- Ta10Si6C [No. 162]: DFT (r2SCAN) volume 15 Å³ per atom
- C16H16N2S4 [No. 2], at 2 GPa: HSE06+D3 volume 10 Å³ per atom
- Al2CuNiIr2 [No. 99]: DFT (r2SCAN) volume 13 Å³ per atom
- Sn4GeSi3 [Cm]: SevenNet-0 (machine-learned potential) volume 28 Å³ per atom
- MgBa2SeO6 [No. 225], -2.4% isotropic strain within the (001) plane: DFT (r2SCAN) volume 12 Å³ per atom
- Al8Cu [No. 139], -1% isotropic strain within the (001) plane: r²SCAN+rVV10 volume 15 Å³ per atom
- CeLi2In [Fm-3m]: SevenNet-0 (machine-learned potential) volume 21 Å³ per atom
- Al3Cd2 [No. 164]: r²SCAN+D3(BJ)+SOC volume 21 Å³ per atom
- C12H14N4O6Zn [No. 2], at 0.5 GPa: PET-OMAD-S+D3(BJ) (machine-learned potential) volume 9 Å³ per atom [experiment: C12H14N4O6Zn (P-1) at ambient pressure: volume = 10.34 Å³/atom (273 K, diffraction)]
- PtVSe3Te [No. 8], +2% isotropic strain within the (100) plane: r²SCAN+D3(BJ) volume 22 Å³ per atom
- Bi2Ti3Sb [No. 63]: DFT (PBEsol) volume 21 Å³ per atom
- ScRu2Sb2 [I4/mmm]: DFT (r2SCAN) volume 20 Å³ per atom
- FeTeCl7 [P1]: PET-OMat-S+D3(BJ) (machine-learned potential) volume 28 Å³ per atom [experiment: volume = 29.35 Å³/atom (diffraction)]
- β-Cr2N [P-31m], -2.4% uniaxial strain along [0001]: DFT (PBEsol) volume 9 Å³ per atom [experiment: unstrained Cr2N (P-31m): volume = 9.97 Å³/atom (diffraction)]
- NbCo3 [I4/mmm], at 6 GPa: LAK (remark: doubtful: the cell isn't fully relaxed) volume 13 Å³ per atom
- ordered Mg0.5Zn0.5La2Ag [No. 166]: DFT (r2SCAN) volume 28 Å³ per atom
- Sc4Ir2Tl [R-3m]: DFT (r2SCAN) volume 20 Å³ per atom
- Ta2Ba4O9 [No. 176], at 4 GPa: DFT (r2SCAN) volume 17 Å³ per atom [experiment: Ta2Ba4O9 (P63/m) at ambient pressure: volume = 17.83 Å³/atom (diffraction)]
- ordered LaTa0.5Nb0.5O4 [No. 5], -0.8% isotropic strain within the (100) plane: hybrid DFT (HSE06) volume 14 Å³ per atom
- ordered ScTe0.5S0.5 [No. 160], -1% isotropic strain within the (10-10) plane: DFT (PBEsol) volume 20 Å³ per atom
- CoRuSi4 [No. 166], at 10 GPa: DFT (PBEsol) volume 13 Å³ per atom
- Cu8Mo [No. 139]: PET-MAD-S 1.6 (machine-learned potential) volume 12 Å³ per atom
- RbNa2Li3P2 [R-3m]: DFT (r2SCAN) volume 23 Å³ per atom
- RuTiZrPb3O9 [No. 38]: DFT (PBEsol) volume 13 Å³ per atom